{"formula": "Mg3ZnO4", "sg": "C2/m", "case": "(010) surface, 6.0 Å film", "xc": "PBEsol+D3(BJ)", "CBM depth below vacuum [eV]": 2.9}
{"formula": "MgZnSe2", "case": "(11-20) film, about 8 Å thick", "xc": "PBE", "CBM depth below vacuum [eV]": 3.6}
{"formula": "rutile SnO2", "sg": "P42/mnm", "case": "(001) surface, 8.0 Å film", "xc": "PBEsol", "CBM depth below vacuum [eV]": 5.9, "measured": "SnO2 (P42/mnm): electron affinity = 4.9 eV"}
{"formula": "RbKCl₂ (rubidium potassium chloride)", "sg": "P4/mmm, #123", "case": "(110)-oriented surface, film 6.3 angstroms in thickness", "xc": "HSEsol", "CBM depth below vacuum [eV]": 1.0}
{"formula": "(100)-oriented zinc metasilicate surface", "sg": "C2/m, #12", "case": "film 5.9 angstroms in thickness", "xc": "PBEsol", "CBM depth below vacuum [eV]": 4.3}
{"formula": "InSc₂N₃ (indium scandium nitride)", "sg": "Immm, #71", "case": "(010)-oriented surface, film 4.5 angstroms in thickness", "xc": "LDA", "CBM depth below vacuum [eV]": 3.1}
{"formula": "mercury selenide", "case": "(110) thin film, ~9 Å thick", "xc": "HSE06", "CBM depth below vacuum [eV]": 4.5}
{"formula": "ScGaO3", "sg": "C2/m", "case": "(100) surface, 19.0 Å film", "xc": "PBE", "CBM depth below vacuum [eV]": 3.0}
{"formula": "PbSe", "sg": "Cmcm", "case": "sheet, 4 layers", "xc": "LDA", "CBM depth below vacuum [eV]": 3.9, "measured": "PbSe (Fm-3m): electron affinity = 4.2 eV"}
{"formula": "(11-20)-oriented ferroelectric lithium niobate surface", "case": "film 10.3 angstroms in thickness", "xc": "HSE06@PBE", "CBM depth below vacuum [eV]": 3.1, "measured": "LiNbO3 (R3c): electron affinity = 1.5 eV"}
{"formula": "(010)-oriented thallium metavanadate surface", "sg": "Pbcm, #57", "case": "film 21.9 angstroms in thickness", "xc": "PBEsol", "CBM depth below vacuum [eV]": 4.3}
{"formula": "γ-SnF2", "sg": "P41212", "case": "(001) surface, 10.2 Å film", "xc": "LAK", "CBM depth below vacuum [eV]": 2.5}
{"formula": "(110)-oriented indium phosphide surface", "case": "film 12.4 angstroms in thickness", "xc": "PBE+D3", "CBM depth below vacuum [eV]": 3.9, "measured": "electron affinity = 4.38 eV (single crystal, (110) face, photoelectric threshold minus gap)"}
{"formula": "(010)-oriented SnGeTe₂ surface", "sg": "Cm, #8", "case": "film 4.3 angstroms in thickness", "xc": "LDA", "CBM depth below vacuum [eV]": 4.0}
{"formula": "(10-11)-oriented ilmenite cadmium titanate surface", "sg": "R-3, #148", "case": "film 17.3 angstroms in thickness", "xc": "PBEsol", "CBM depth below vacuum [eV]": 3.4}
{"formula": "SnPtSe4", "sg": "C2/m", "case": "sheet, 2 layers", "xc": "PBE+D3(BJ)", "CBM depth below vacuum [eV]": 4.8}
{"formula": "1T-PtSe2", "sg": "P-3m1", "case": "sheet, 3 layers", "xc": "SCAN", "CBM depth below vacuum [eV]": 4.7}
{"formula": "SnPtS₂Se₂", "sg": "C2/m, #12", "case": "nanosheet, thickness 1 layer", "xc": "HSE06@PBE", "CBM depth below vacuum [eV]": 4.5}
{"formula": "BiSbTe₃", "sg": "R3m, #160", "case": "nanosheet, 2L", "xc": "PBEsol+D3(BJ)", "remark": "doubtful", "CBM depth below vacuum [eV]": 4.3}
{"formula": "In₂Ga₃P₅ (indium gallium phosphide)", "sg": "Imm2, #44", "case": "(100)-oriented surface, film 8.0 angstroms in thickness", "xc": "PBE0@PBE", "CBM depth below vacuum [eV]": 3.4}
{"formula": "In4P3As", "sg": "Cm", "case": "(010) surface, 6.3 Å film", "xc": "HSE06@PBE", "CBM depth below vacuum [eV]": 4.0}
{"formula": "(11-20)-oriented 2H-copper indium oxide surface", "sg": "P6₃/mmc, #194", "case": "film 5.0 angstroms in thickness", "xc": "PBEsol", "CBM depth below vacuum [eV]": 4.3}
{"formula": "rhombohedral Sb2Se3", "sg": "R-3m", "case": "sheet, 2 layers", "xc": "r2SCAN+D3(BJ)", "CBM depth below vacuum [eV]": 4.9, "measured": "Sb2Se3 (Pnma): electron affinity = 4.15 eV"}
{"formula": "wurtzite InSb", "sg": "P63mc", "case": "(10-10) surface, 15.9 Å film", "xc": "HSE06", "CBM depth below vacuum [eV]": 3.8, "measured": "InSb (phase not stated): electron affinity = 4.59 eV (77 K)"}
{"formula": "AlGaTeSe", "case": "nanosheet", "xc": "PBEsol", "remark": "doubtful", "CBM depth below vacuum [eV]": 3.8}
{"formula": "HfSnO₄ (hafnium tin oxide)", "sg": "P2₁/c, #14", "case": "(001)-oriented surface, film 10.7 angstroms in thickness", "xc": "PBE0@PBE", "CBM depth below vacuum [eV]": 3.5}
{"formula": "In2GaAlAs3P", "sg": "Cm", "case": "(010) surface, 8.2 Å film", "xc": "PBE0@PBE", "CBM depth below vacuum [eV]": 3.4}
{"formula": "alpha-germanium selenide", "sg": "Pnma, #62", "case": "nanosheet, 3L", "xc": "rev-vdW-DF2", "CBM depth below vacuum [eV]": 3.8, "measured": "GeSe (Pnma): electron affinity = 4.27 eV (ionisation energy less the band gap)"}
{"formula": "(10-10)-oriented aluminum sulfide surface", "sg": "R-3c, #167", "case": "film 3.5 angstroms in thickness", "xc": "PBEsol", "CBM depth below vacuum [eV]": 3.4}
{"formula": "rock-salt PbTe", "sg": "Fm-3m", "case": "(001) surface, 13.1 Å film", "xc": "r2SCAN+rVV10", "CBM depth below vacuum [eV]": 3.4, "measured": "PbTe (Fm-3m): electron affinity = 4.7 eV"}
{"formula": "(10-10)-oriented zinc oxide surface", "case": "film 11.4 angstroms in thickness", "xc": "PW91", "CBM depth below vacuum [eV]": 4.8, "measured": "electron affinity = 4.6 eV ((10-10) face)"}
{"formula": "(11-20)-oriented PbSnSTe surface", "sg": "R3m, #160", "case": "film 6.6 angstroms in thickness", "xc": "HSE06@PBE", "CBM depth below vacuum [eV]": 3.9}